Calculated properties

formula & space group & system & method & remark & result & experiment \\
\hline
Co3NiSi8 & Fmmm & - & RPBE & - & density of states within about 0.4 eV of the Fermi level 0.270 states/eV per atom & - \\
Bi2Sb2SeTe5 & C2/m & atomically thin sheet, 1 layer & r²SCAN+rVV10 & - & calculated band gap 0.9 eV & - \\
BAlNP(11-20) & R3m & 9.5 Å film & HSE06@PBE & - & calculated band gap 1.9 eV & - \\
orthorhombic BaCl2(001) & - & 18.7 Å film & PBE0@PBE & - & calculated band gap 7.1 eV & - \\
Pt2SSe3 & P2/m & sheet, 2 layers & PBE+D3(BJ) & - & work function 4.6 eV & - \\
Ta2NbWAl12 & Pmmm & neutral Al vacancy (site 2 of 6), 32-atom cell & DFT (PBEsol) & - & mean outward shift of the defect site's first shell of neighbours -0.035 Å; largest shift of a host atom 0.075 Å & - \\
zinc-blende GaN & F-43m & substitutional Sn impurity at the N site (Sn_N), 1 in 27 & DFT (PBE) & doubtful: the moment doesn't fit the electron count, so bands are partly filled on this k-mesh & calculated widest gap near the Fermi level 0.731 eV; calculated gap between filled and empty levels 0.000 eV & undoped GaN (zincblende, F-43m): band gap = 3.28 eV (0 K) \\
Zr2Br7Cl & P1 & - & PBE+D3(BJ) & - & formation energy -1.7 eV per atom & - \\
Mg2Si & Fm-3m & (111) surface, 7.3 Å film & DFT (PBE) & - & electron affinity 2.4 eV & - \\
Zr2Rh & I4/mcm & - & PET-MAD-S 1.6 (machine-learned potential) & - & formation energy -0.6 eV per atom & - \\
Heusler LiAg2Sn & - & substitutional In impurity at the Sn site (In_Sn), 1 in 8 & DFT (PBEsol) & - & substitution energy 0.0 eV & - \\
BaSrRh4Ge4 & C2/m & (010) surface, 8.4 Å film & DFT (r2SCAN) & - & density of states within about 0.2 eV of the Fermi level 0.507 states/eV per atom & - \\
WSTe & R3m & - & PBE+D3(BJ) & - & volume 21 Å³ per atom & - \\
GdN & Fm-3m & - & DFT (PBE) & - & volume 15 Å³ per atom & volume = 15.62 Å³/atom (diffraction) \\
TiSi(010) & Cmmm & 10.3 Å film & DFT (PBEsol) & - & work function 3.7 eV & - \\
Al3In5O12 & P1 & - & SevenNet-0 (machine-learned potential) & - & bulk modulus 158 GPa & - \\
Ca3CTe & Pm-3m & substitutional Bi impurity at the Te site (Bi_Te), 1 in 7 & DFT (PBE) & - & calculated gap between filled and empty levels 0.000 eV & - \\
BN & P-6m2 & sheet, 2 layers & rev-vdW-DF2 & doubtful & mean electron effective mass 0.95 electron masses & - \\
In2AlGa3N6 & Cm & - & PBEsol+D3(BJ) & - & hole mass (harmonic mean over directions) 0.396 m_e; energy of mixing from InGa2N3 and InAl2N3 in the Cm structure -0.979 meV/atom & - \\
Al5P2As3 & R3m & (11-20) surface, 4.0 Å film & DFT (PBE) & - & electron affinity 3.7 eV & - \\
TaNbP2 & Pc & - & DFT (r2SCAN) & doubtful & calculated gap between filled and empty levels 0.346 eV & - \\
Ga3AsSb2(100) & I-4m2 & 6.3 Å film & r²SCAN+D4 & doubtful: it includes the strain energy of another functional's geometry & surface energy 0.7 J/m² & - \\
C40 TaSi2 & P6222 & (0001) surface, 11.0 Å film & DFT (PBE) & - & work function 4.2 eV & TaSi2 (P6222): work function = 4.71 eV (298 K) \\
BiSbTe3 & R3m & atomically thin sheet, 3 layers & PBE+D3(BJ) & - & calculated band gap 0.3 eV & - \\
In4B2As3P3 & P1 & - & DFT-LDA & doubtful: it includes the strain energy of another functional's geometry & formation energy 0.0 eV per atom & - \\
Ga3P2As(11-20) & P3m1 & 3.9 Å film & HSE06@PBE & - & electron affinity 3.4 eV & - \\
Cd2As3P & C2 & - & DFT (r2SCAN) & - & formation energy -0.1 eV per atom & - \\
La2LuYO6 & Pm & neutral La vacancy (site 1 of 2), 30-atom cell, from the pure elements & r²SCAN+D3(BJ)-ATM & doubtful: it includes the strain energy of another functional's geometry & formation energy 12.8 eV & - \\
MgZnO2 & C2/m & substitutional Ga impurity at the Zn site (Ga_Zn) (site 1 of 2), 1 in 9 & DFT (PBE) & - & substitution energy 0.9 eV & - \\
Ba2ZrSnO6 & P4/mmm & neutral Ba vacancy (V_Ba), 30-atom cell & PBE0 & doubtful: the k-mesh, or the interpolation on it, may be too coarse & calculated widest gap near the Fermi level 4.658 eV; net spin moment of the cell 0.500 μB; largest spin moment on one atom 0.059 μB & undoped BaZr0.5Sn0.5O3 (alloy, Pm-3m): band gap = 4.2 eV (UV-vis diffuse reflectance at room temperature) \\
HfWO4 & Pmmm & - & WC & - & formation energy -2.7 eV per atom & - \\
IrCoSi2 & P21 & (100) surface, 13.7 Å film & DFT (PBEsol) & - & work function 4.9 eV & - \\